Simulation summary

orthorhombic MgZn₄SeTe₄ [Imm2], uniaxially strained by +1.2% along [001] by DFT-LDA -> volume 27 Å³/atom
orthorhombic ordered AlP₀.₅Sb₀.₅ [Pmc2₁], pressure: 4 GPa by PET-MAD-S 1.6 (machine-learned potential) -> volume 23 Å³/atom
orthorhombic AuGa [Pnma] by DFT (PBEsol) -> volume 17 Å³/atom; vs lab value: volume = 17.14 Å³/atom (diffraction)
hexagonal HfZrSnC [P6₃mc] by DFT (r2SCAN) -> volume 18 Å³/atom
tetragonal Mn₂AlGe [I4mm], uniaxially strained by +2% along [110] by HSEsol -> volume 13 Å³/atom
MgZnTe2 [P-4m2] by DFT-LDA -> volume 30 Å³/atom
3R-TaSe₂, pressure: 6 GPa by vdW-DF-cx -> volume 20 Å³/atom; vs lab value: TaSe2 (P63/mmc) at ambient pressure: volume = 21.75 Å³/atom (diffraction)
Heusler FeCo₂Ge [Fm-3m] by DFT (r2SCAN) -> volume 12 Å³/atom
monoclinic AlNbO₄ [P2₁/c] by DFT (r2SCAN) -> volume 10 Å³/atom
cubic Sc₂CuPd [Fm-3m] by PET-MAD-S 1.6 (machine-learned potential) -> volume 17 Å³/atom
FeAl2Si [P63/mmc] by rMS-RPBEl -> volume 13 Å³/atom
tetragonal CrCu₂Pd [P4/mmm] by HSE12 -> volume 14 Å³/atom
triclinic TeSe₃O [P1], ε_biax = +2% in the (010) plane by DFT (r2SCAN) -> volume 28 Å³/atom
tetragonal KBe₄Sb₃ [P4/mmm] by MS0 -> volume 22 Å³/atom
Fe4TiSi3 [P4/mmm] by DFT (r2SCAN) -> volume 11 Å³/atom
rutile NbO2 [P42/mnm] by DFT (r2SCAN) -> volume 12 Å³/atom; vs lab value: NbO2 (I41/a): volume = 11.71 Å³/atom (diffraction)